Computed values

Crystal  Space group  Case  Theory  Remark  Total magnetic moment per atom [μ_B/atom]  measured
Pu$_{2}$SOF$_{2}$  #115  P-4m2 ordered phase, 67% dissimilar pairs  HSE06  -  1.7  -
GdOCl (gadolinium oxide chloride)  #129  +3% [001] uniaxial strain  r2SCAN  -  2.3  -
MgFeCl6  R-3  spins alternating (0001) planes  HSE06  -  0.0  -
Ti2Cu4Ni2B  I4/mmm  on the lattice of Ti2Rh4Ni2B  PBEsol  -  0.2  -
Pb$_{2}$FeBiO$_{6}$  #225  -  AM05  -  0.3  -
Zr2CoAu3  P4mm  on the lattice of Zr2PdAu3  mBEEF  -  0.1  -
IrNi3Cu4  Cmm2  -  r2SCAN  -  0.3  -
MnPtSe$_{4}$  #12  -  rev-vdW-DF2  -  0.4  -
MnFeSe$_{2}$  #115  +1.5% [001] uniaxial strain  rev-vdW-DF2  -  0.8  -
Ba$_{2}$CoB$_{2}$O$_{6}$  #166  +1.2% biaxial strain parallel to (0001)  r2SCAN  -  0.3  -
ZrCrPt$_{6}$  #123  at the lattice parameters of VCrPt$_{6}$  r2SCAN  -  0.4  -
YCuF$_{6}$  #148  -  HSE06  doubtful: it relaxed to a cell whose proportions differ from the given one's by over 8%  0.2  -
CeGa  Cmcm  -  LDA  -  0.3  -
SnV$_{2}$S$_{5}$Te  #156  at the lattice parameters of SnMo$_{2}$S$_{5}$Te  r2SCAN+D3(BJ)  -  0.2  -
VW4S9Te  R3m  -  rev-vdW-DF2  -  0.0  -
RhAgP$_{2}$O$_{8}$  #12  +3% biaxial strain parallel to (001)  PBEsol+SOC  -  0.0  -
Eu$_{2}$NiCuAs$_{2}$  #187  -  PBEsol  -  2.2  -
C$_{12}$H$_{24}$MnN$_{6}$O$_{2}$S$_{4}$  #14  at 2 gigapascals  r2SCAN+D3(BJ)  -  0.1  -
HfFe4Al  F-43m  spins parallel  PBEsol  -  0.9  -
H4MnO2Cl2  C2/m  +3% uniaxial strain along [001]  r2SCAN  not the ground state  0.6  -
Mn2GeIn  P4/mmm  -  r2SCAN  -  1.4  -
Co$_{5}$Pt$_{6}$  #71  -  LDA  -  1.0  -
TiNb$_{2}$Mn$_{3}$  #123  -  r2SCAN  -  0.1  -
TaNb$_{2}$MoCo$_{8}$  #156  at 5 gigapascals  rev-vdW-DF2  doubtful  0.0  -
VMo2TaS8  P3m1  -  LDA  -  0.0  -
Ta$_{3}$Co$_{7}$FeAl  #156  -  HSE06  -  1.3  -
Mn$_{7}$InN$_{2}$  #123  -  PBEsol  doubtful  0.0  -
Mn$_{3}$NiSi$_{4}$  #146  -  PBEsol+SOC  -  0.1  -
Ta$_{3}$Fe$_{2}$Cu  #123  -  r2SCAN  -  0.4  -
Np$_{2}$Se$_{5}$  #137  -  HSE06  doubtful: the k-mesh, or the interpolation on it, may be too coarse  1.0  -
TlNiScF6  P312  -  HSE06  -  0.2  -
CoPd$_{3}$  #129  at the lattice parameters of CoNi$_{3}$  r2SCAN  -  0.6  unstrained CoPd3 (alloy, Fm-3m): saturation moment per atom = 0.85 μB (magnetic induction)